2H-WSe₂, substitutional tantalum on the tungsten site, 12.5% Ta doping, +0.8% biaxial strain in the (0001) plane; GFN1-xTB (tight binding); calculated largest energy gap near the Fermi level: 1.189 eV; calculated HOMO-LUMO gap: 0.000 eV [experiment: undoped WSe2 (2H, P63/mmc): band gap = 1.3 eV (time-resolved ARPES)]
HfO₂ (space group P4₂/nmc, tetragonal), -3% biaxial strain in the (001) plane; PBEsol; calculated largest energy gap near the Fermi level: 4.531 eV; calculated HOMO-LUMO gap: 4.531 eV [experiment: unstrained HfO2 (P21/c): band gap = 5.9 eV]
Al₂Ga₂CdMgO₈ (space group Imm2, orthorhombic), neutral antisite magnesium on the aluminum sublattice, supercell size: 28 atoms; HSE06; calculated largest energy gap near the Fermi level: 4.024 eV; calculated HOMO-LUMO gap: 0.000 eV; net spin magnetization integrated over the cell: 1 μ_B; largest atomic spin magnetic moment: 0.206 μ_B
Sn₃TiS₄Se₄ (space group Cm, monoclinic), substitutional bromine on the sulfur site (site 2 of 3), sublattice concentration 1/8; r²SCAN; calculated largest energy gap near the Fermi level: 0.461 eV; calculated HOMO-LUMO gap: 0.000 eV
ordered AlP₀.₇₅As₀.₂₅ (space group R3m, rhombohedral), substitutional tellurium on the phosphorus site (site 4 of 6), doped with 16.7% tellurium; PBEsol (remark: doubtful); calculated largest energy gap near the Fermi level: 0.958 eV
ordered Ge₀.₂₅Si₀.₇₅ (space group P4̄m2, tetragonal); PBE; calculated largest energy gap near the Fermi level: 0.362 eV; calculated HOMO-LUMO gap: 0.362 eV
BiSbSeTe₂, neutral tellurium monovacancy (next to 3 Sb) in a sheet, supercell size: 35 atoms; HSE06; calculated largest energy gap near the Fermi level: 0.708 eV; calculated HOMO-LUMO gap: 0.708 eV
Ge2Si (space group P3m1); PBE0; calculated largest energy gap near the Fermi level: 1.483 eV; calculated HOMO-LUMO gap: 1.483 eV
SnCd₂O₄ (space group Pbam, orthorhombic), substitutional indium on the cadmium site, sublattice concentration 1/8; PBE; calculated largest energy gap near the Fermi level: 0.271 eV; calculated HOMO-LUMO gap: 0.000 eV
TiHfSrPbO₆ (space group Pmm2, orthorhombic), substitutional nickel on the hafnium site, sublattice concentration 1/4; PBE; calculated largest energy gap near the Fermi level: 1.460 eV; calculated HOMO-LUMO gap: 0.242 eV
Al₂CdSe₄ (space group I4₁/amd, tetragonal); PBEsol; calculated largest energy gap near the Fermi level: 1.405 eV; calculated HOMO-LUMO gap: 1.405 eV [experiment: Al2CdSe4 (I-4): band gap = 3.07 eV (single crystal, 85 K, transmittance and reflectance)]
MgZn2Te3 (space group Cm); LDA; calculated largest energy gap near the Fermi level: 1.128 eV; calculated HOMO-LUMO gap: 1.128 eV
molybdenite (MoS₂) (space group P6₃/mmc, hexagonal), substitutional bismuth on the molybdenum site, biaxial ε∥ = +1% on (0001), doping level 1/8; HSE03; calculated largest energy gap near the Fermi level: 0.225 eV; calculated HOMO-LUMO gap: 0.000 eV; largest atomic spin magnetic moment: 0.253 μ_B
ordered Hf₀.₅Zr₀.₅O₂ (space group P4̄m2, tetragonal), neutral hafnium monovacancy, supercell size: 24 atoms; HSE06@PBE; calculated largest energy gap near the Fermi level: 3.161 eV; calculated HOMO-LUMO gap: 1.501 eV; net spin magnetization integrated over the cell: 4 μ_B; largest atomic spin magnetic moment: 0.411 μ_B
HgCd₂S₂Se (space group P3m1, trigonal); mBJ; calculated largest energy gap near the Fermi level: 1.261 eV; calculated HOMO-LUMO gap: 1.261 eV
ordered Sn₀.₂₅Si₀.₇₅O₂ (space group Cmmm, orthorhombic), neutral oxygen monovacancy (next to 2 Si and 1 Sn), supercell size: 24 atoms; PBE+D3; calculated largest energy gap near the Fermi level: 2.874 eV; calculated HOMO-LUMO gap: 2.874 eV
rocksalt LiCl (space group Fm3̄m, cubic); r²SCAN; calculated largest energy gap near the Fermi level: 7.431 eV; calculated HOMO-LUMO gap: 7.431 eV [experiment: band gap = 9.4 eV (NaCl structure)]
zinc-blende GaN (space group F-43m), neutral Ga vacancy, 32-atom cell; PBEsol; calculated largest energy gap near the Fermi level: 1.276 eV; calculated HOMO-LUMO gap: 0.275 eV [experiment: undoped GaN (zincblende, F-43m): band gap = 3.3 eV (0 K, direct)]
HfSeS (space group Cm, monoclinic), substitutional antimony on the selenium site (site 1 of 2), doped with 11.1% antimony; r2SCAN+rVV10 (remark: doubtful: the moment doesn't fit the electron count, so bands are partly filled on this k-mesh); calculated largest energy gap near the Fermi level: 0.210 eV; calculated HOMO-LUMO gap: 0.000 eV
CaF₂ (space group I4/mmm, tetragonal), +1% biaxial strain in the (001) plane; HSE06+D3(BJ); calculated largest energy gap near the Fermi level: 9.028 eV; calculated HOMO-LUMO gap: 9.028 eV [experiment: unstrained CaF2 (Fm-3m): band gap = 12.0 eV (298 K)]
trigonal Se, substitutional bismuth, doped with 3.7% bismuth; r2SCAN+D3(BJ); calculated largest energy gap near the Fermi level: 0.260 eV; calculated HOMO-LUMO gap: 0.000 eV [experiment: undoped Se (hexagonal, P3121): band gap = 1.74 eV (300 K, direct)]
Zn₂HgCdS₄ (space group P3m1, trigonal), substitutional arsenic on the sulfur site (next to 1 Hg and 3 Zn), 6.25% As doping, +2.4% biaxial strain in the (0001) plane; RPBE+D3; calculated largest energy gap near the Fermi level: 0.799 eV; calculated HOMO-LUMO gap: 0.000 eV
GaInO₃ (space group R32, rhombohedral), substitutional germanium on the gallium site, doped with 12.5% germanium; LDA; calculated largest energy gap near the Fermi level: 0.984 eV; calculated HOMO-LUMO gap: 0.000 eV [experiment: undoped GaInO3 (β-Ga2O3 type, C2/m): band gap = 3.3 eV (approximate)]
ordered GaTe₀.₂₅Se₀.₇₅ (space group P3m1, trigonal); PBEsol; calculated largest energy gap near the Fermi level: 0.320 eV; calculated HOMO-LUMO gap: 0.320 eV
AlScY₂O₆ (space group P6̄m2, hexagonal), neutral oxygen monovacancy (next to 3 Sc), supercell size: 30 atoms; SCAN; calculated largest energy gap near the Fermi level: 1.835 eV; calculated HOMO-LUMO gap: 1.045 eV
thortveitite-type In₂Ge₂O₇, neutral native germanium interstitial, supercell size: 33 atoms; HSE06@PBE; calculated largest energy gap near the Fermi level: 1.821 eV; calculated HOMO-LUMO gap: 0.921 eV [experiment: undoped In2Ge2O7 (C2/m): band gap = 4.43 eV]
Sn₂GeSiO₈ (space group Cmm2, orthorhombic), neutral antisite silicon on the tin sublattice (site 2 of 2), supercell size: 24 atoms; PBE0; calculated largest energy gap near the Fermi level: 3.523 eV; calculated HOMO-LUMO gap: 3.523 eV
alpha-B; WC; calculated largest energy gap near the Fermi level: 1.480 eV; calculated HOMO-LUMO gap: 1.480 eV [experiment: B (phase not stated): band gap = 1.5 eV (300 K)]
Ca3WO6 (space group P21/c); HSE06; calculated largest energy gap near the Fermi level: 4.241 eV; calculated HOMO-LUMO gap: 4.241 eV [experiment: band gap = 3.6 eV (powder, diffuse reflectance)]
ordered Ge₂.₅Si₀.₅N₄ (space group Pm, monoclinic), neutral nitrogen monovacancy (site 1 of 8), supercell size: 28 atoms; LDA; calculated largest energy gap near the Fermi level: 0.670 eV; calculated HOMO-LUMO gap: 0.000 eV
Ta₂O₅ (space group Pbam, orthorhombic); HSE06@PBE; calculated largest energy gap near the Fermi level: 4.870 eV; calculated HOMO-LUMO gap: 4.870 eV [experiment: Ta2O5 (phase not stated): band gap = 4.2 eV (300 K)]
Cd2SSe (space group P-4m2), neutral S vacancy, under +3% of biaxial strain in the (001) plane, 32-atom cell; HSE06@PBE; calculated largest energy gap near the Fermi level: 1.994 eV; calculated HOMO-LUMO gap: 1.994 eV